Calculated properties

We ran MACE-MPA-0 (machine-learned potential) on hexagonal cadmium mercury oxide (CdHgO2) [P63/mmc, No. 194] and found that its cell volume per atom is 17 Å³/atom. Experiment gives CdHgO2 (C2/m) a volume of 15.04 Å³/atom (diffraction). We ran GGA-PBEsol on Ca2AlN4 [I4/mmm] and found that its cell volume per atom is 12 Å³/atom. We ran PET-OMat-S (machine-learned potential) on tetragonal Sr-Zn-Ga compound SrZn3Ga [I4mm, No. 107] and found that its cell volume per atom is 21 Å³/atom. When tetragonal Co2LaGeP [I4mm, No. 107] is calculated with MACE-MPA-0 (machine-learned potential), the cell volume per atom is 16 Å³/atom. When orthorhombic Ti-Pt-Pd compound Ti2PtPd [Cmmm, No. 65] is calculated with MACE-MPA-0 (machine-learned potential), the cell volume per atom is 16 Å³/atom. When cubic manganese aluminum (MnAl) [Pm-3m, No. 221] (+0.8% biaxial strain in the (110) plane) is calculated with HSE, the cell volume per atom is 15 Å³/atom. When orthorhombic rubidium gold iodide (Rb3AuI4) [Cmmm, No. 65] is calculated with GGA-PBEsol, the cell volume per atom is 47 Å³/atom. When tetragonal Mg2Sr2SiGe [P4mm, No. 99] (-2.25% uniaxial strain along [110]) is calculated with PET-OMAD-S (machine-learned potential), the cell volume per atom is 25 Å³/atom. We ran r²SCAN on CaBiBO4 [C2/m] and found that its cell volume per atom is 14 Å³/atom. When IrSi [P21/c] is calculated with HSE, the cell volume per atom is 14 Å³/atom. As measured, IrSi (Pnma) has a volume of 13.99 Å³/atom (diffraction). When tetragonal Mg-Au-Ga compound Mg4AuGa [I422, No. 97] is calculated with PET-OMat-S (machine-learned potential), the cell volume per atom is 20 Å³/atom. When SnSi5P8 [Pm] is calculated with GGA-PBEsol (remark: doubtful: the cells may differ in a second way, such as a distortion that only some of them made, so their differences needn't come from the stated change), the cell volume per atom is 22 Å³/atom. When TaVC2 [P4/mmm] is calculated with GGA-PBEsol, the cell volume per atom is 10 Å³/atom. We ran optPBE-vdW on triclinic Hf-V-Ta-Nb compound HfVTa4Nb4 [P-1, No. 2] and found that its cell volume per atom is 18 Å³/atom. When In6N3PAs2 [P31m] (at 6 GPa) is calculated with r2SCAN+D3(BJ)-ATM, the cell volume per atom is 20 Å³/atom. When Cd3Zn3SeTe5 [P3m1] (at 2 GPa) is calculated with Stillinger-Weber (force field), the cell volume per atom is 29 Å³/atom.